| formula | symmetry | case | theory | remark | result | experiment |
|---|---|---|---|---|---|---|
| Cs₂NaSbF₆ | Fm-3m | - | r2SCAN | - | calculated E_g (direct) 4.840 eV | - |
| WAlO₄ | C2/m | under biaxial strain of +1% in the (100) plane | DD-r²SCANH | - | calculated E_g (direct) 2.748 eV | - |
| LaY₂Al₃O₉ | Cm | - | HSE06 | - | calculated E_g (direct) 3.789 eV | - |
| Na₃Ag₃Bi₂ | R-3m | - | evGW@r²SCAN | - | calculated E_g (direct) 0.695 eV; 50th-percentile optical transition energy 2.003 eV | - |
| TiPt₂S₃Se₃ | P3m1 | - | LDA | doubtful: the gap is so narrow that the bands may be crossed or inverted | calculated E_g (direct) 0.210 eV | - |
| wolframite indium tantalate | P2/c | - | HSE06 | - | calculated E_g (direct) 5.491 eV | - |
| Hg₂Be₃SSe₄ | R3m | - | SCAN+rVV10 | - | calculated E_g (direct) 0.372 eV | - |
| Cd₅OTe₄ | I-4m2 | - | HSE06 | - | calculated E_g (direct) 1.234 eV | - |
| ZnSe | P42/mnm | -0.75% biaxial strain in the (100) plane | r2SCAN | - | calculated E_g (direct) 2.031 eV | unstrained ZnSe (F-43m): band gap 2.58 eV (298 K, direct) |
| zinc aluminum selenide | R-3m | - | DD-r²SCANH | - | calculated E_g (direct) 2.569 eV | ZnAl2Se4 (I-4): band gap 3.5 eV (single crystal, 298 K) |
| BaCu₂O₂ | I4₁/amd | uniaxial [001] strain of +3% | r2SCAN | - | calculated E_g (direct) 1.922 eV | - |
| CsSn₂Br₅ | I4/mcm | - | SCAN | - | calculated E_g (direct) 2.809 eV | band gap 3.3 eV (powder, diffuse reflectance) |
| Sr3MgFe2O9 | P-3m1 | - | HSE06 | - | calculated E_g (direct) 1.630 eV; maximum local spin moment 2.771 μ_B | - |
| strontium nickelate | P6₃mc | - | PBEsol | - | calculated E_g (direct) 1.307 eV | - |
| SnGeSi₁₀ | P3m1 | - | HSE06 | - | calculated E_g (direct) 1.085 eV | - |
| tantalum(V) oxide | C2/m | +2.4% uniaxial deformation along [001], cell otherwise fixed | PBEsol | - | calculated E_g (direct) 3.299 eV | unstrained Ta2O5 (Amm2): band gap 4.0 eV (powder, diffuse reflectance) |
| SrSi₄O₉ | P-6c2 | at the lattice parameters of BaSi₄O₉ | r2SCAN | - | calculated E_g (direct) 5.083 eV | - |
| C₁₂H₁₂Cl₄N₂Pt | P-1 | - | HSE06+D3(BJ) | - | calculated E_g (direct) 2.029 eV | - |
| cadmium telluride | P4₂/mnm | sheared by +3.38% between the [001] and [110] axes | HSE06 | - | calculated E_g (direct) 1.593 eV; hole conductivity effective mass (directional harmonic mean) 0.306 mₑ; strain energy 1.464 meV atom⁻¹; shear stress component 0.372 GPa | unstrained CdTe (F-43m): band gap 1.5 eV (bulk); unstrained CdTe (zincblende, F-43m): hole mass 0.66 m_e |
| α-As2Te3 | C2/m | +1% uniaxial strain along [001] | HSE06+D3(BJ) | - | calculated E_g (direct) 0.873 eV | unstrained As2Te3 (monoclinic, C2/m): band gap 1.0 eV (0 K) |
| C₆H₁₀N₂O₄ | Ibam | external pressure of 3 GPa | LDA | - | calculated E_g (direct) 1.458 eV | - |
| ordered Zr₀.₅Hf₀.₅S₁.₇₅Se₀.₂₅ | Cm | external pressure of 8 GPa | CAM-B3LYP | - | calculated E_g (direct) 3.176 eV | - |
| ordered CdS₀.₅Se₀.₅ | P3m1 | sheared by +3.38% between the [11-20] and [1-100] axes | HSE06@PBE | - | calculated E_g (direct) 1.433 eV | - |
| Cu₂ZnZrS₄ | Pmn2₁ | - | HSE06 | - | calculated E_g (direct) 2.385 eV; hole conductivity effective mass (directional harmonic mean) 0.927 mₑ | - |
| Pb₂Hf₇O₁₆ | R-3 | sheared by +5.4% between the [1-100] and [0001] axes | PBEsol | - | calculated E_g (direct) 3.563 eV | - |
| In2Ga3P5 | Cm | - | PBEsol+D3(BJ) | - | calculated E_g (direct) 1.070 eV | Ga0.6In0.4P (alloy, F-43m): band gap 1.85 eV (approximate; 30-35 nm film made by In ion implantation of GaP(111) and annealing) |
| GeI₃ | R-3 | under biaxial strain of +3% in the (10-10) plane | HSE06+D3 | - | calculated E_g (direct) 3.025 eV; strain energy 1.637 meV atom⁻¹; avg. in-plane stress (+ = tension) 0.190 GPa | - |
| cubic K2TeBr6 | Fm-3m | -2% uniaxial strain along [001] | HSE06 | - | calculated E_g (direct) 2.871 eV; hole conductivity effective mass (directional harmonic mean) 1.334 mₑ; strain energy 0.477 meV atom⁻¹; stress along the uniaxial loading direction (positive for tension) -0.213 GPa | - |
| Au₂CuAsO₄ | P1 | - | PBE0 | - | calculated E_g (direct) 2.123 eV | - |
| Cd₂Al₂Se₃Te₂ | P-3m1 | - | HSE06+D3 | - | calculated E_g (direct) 1.883 eV | - |
| ordered KRbTe₀.₅Se₀.₅ | Imma | - | vdW-DF | - | calculated E_g (direct) 2.023 eV | - |
| Hf2Zr2Se7Te | Cm | - | HSE06+D3(BJ) | - | calculated E_g (direct) 0.394 eV | - |